DFT results

Q: What does r²SCAN give for wurtzite zinc telluride (+1.5% equibiaxial strain in (10-10))?
A: The computed minimum direct energy gap is 1.623 eV.
Measurements on ZnTe (P63mc) find a band gap of 2.3 eV (nanostructure, micro-photoluminescence of single nanowires at room temperature).

Q: What does DFT-LDA give for MgAlPSe in R3m?
A: The computed minimum direct energy gap is 2.466 eV.

Task: estimate the mBEEF result for MgPb2S2Se in No. 71.
Answer: computed minimum direct energy gap 1.779 eV

Task: estimate the HISS result for Ga4P3As in P3m1 (+0.5% biaxial strain in the (11-20) plane).
Answer: computed minimum direct energy gap 2.143 eV

Q: What does HSE give for Li3YSc2S3Te3 in No. 157?
A: The computed minimum direct energy gap is 2.529 eV.

Q: What does HSE give for RbNaZn2As2 in No. 164?
A: The computed minimum direct energy gap is 1.187 eV.

Q: What does HSE give for GeSiN2O in No. 8 (+1.5% (001) biaxial strain, out-of-plane dimension fixed)?
A: The computed minimum direct energy gap is 5.215 eV.

Task: estimate the DD-r2SCANH result for Cd4HgS2Se3 in No. 160.
Answer: computed minimum direct energy gap 1.181 eV

Q: What does GW (G0W0 from HSE06) give for NaRbS in No. 131?
A: The computed minimum direct energy gap is 3.796 eV.

Q: What does GW (G0W0 from PBEsol) give for SnGeTiO6 in No. 149?
A: The computed minimum direct energy gap is 4.099 eV.

Task: estimate the TASK result for Zn6SeS5 in No. 189.
Answer: computed minimum direct energy gap 1.470 eV

Task: estimate the HSEsol result for Sc5C3N in No. 186 (sheared by +3% between the [0001] and [1-100] axes).
Answer: computed minimum direct energy gap 0.568 eV

Task: estimate the r²SCAN result for Rb2NaLiZn2Se4 in No. 21.
Answer: computed minimum direct energy gap 2.178 eV

Task: estimate the r2SCAN+D3(BJ)-ATM result for BiTeF in No. 186 (+1% equibiaxial strain in (0001)).
Answer: computed minimum direct energy gap 1.651 eV

Q: What does HSE03 give for cristobalite-type BPO4 in I-4?
A: The computed minimum direct energy gap is 9.458 eV.

Task: estimate the DD-RSH-CAM result for RbKSb2S4 in C2 (+1.6% biaxial strain in the (001) plane, other dimensions held).
Answer: computed minimum direct energy gap 3.163 eV

Q: What does DD-PBE0 give for CsKLi2ZrSe4 in No. 3 (under uniaxial strain of -2% in the [100] direction)?
A: The computed minimum direct energy gap is 4.179 eV.

Task: estimate the HSE result for Ba4BiCl5 in No. 71.
Answer: computed minimum direct energy gap 1.762 eV and hole effective mass (harmonic mean over directions) 0.583 m₀

Task: estimate the HSE result for In3GaP2Sb2 in No. 8.
Answer: computed minimum direct energy gap 0.331 eV

Q: What does HSE give for scheelite-type calcium tungstate (under uniaxial strain of -1.5% in the [001] direction)?
A: The computed minimum direct energy gap is 5.822 eV, the E_strained − E_unstrained is 1.016 meV per atom and the uniaxial stress (+ tensile, − compressive) is -1.668 GPa.

Task: estimate the HSE result for Ca2Mg2AsTe2Cl in No. 44.
Answer: computed minimum direct energy gap 2.125 eV

Task: estimate the HSE06+D3(BJ) result for IO2F (iodyl fluoride) in No. 9 (+3% equibiaxial strain in (010)) (remark: doubtful: it relaxed to a cell whose proportions differ from the given one's by over 8%).
Answer: computed minimum direct energy gap 4.375 eV, E_strained − E_unstrained 3.286 meV per atom and mean in-plane stress (negative in compression) 1.051 GPa

Q: What does HSE06+D3(BJ) give for SiP (silicon phosphide) in No. 166?
A: The computed minimum direct energy gap is 2.752 eV.
When SiP (Cmc21) is measured, the band gap is 1.71 eV.

Q: What does HSE give for TiSiC2 in P3m1 (at 3 GPa)?
A: The computed minimum direct energy gap is 1.725 eV.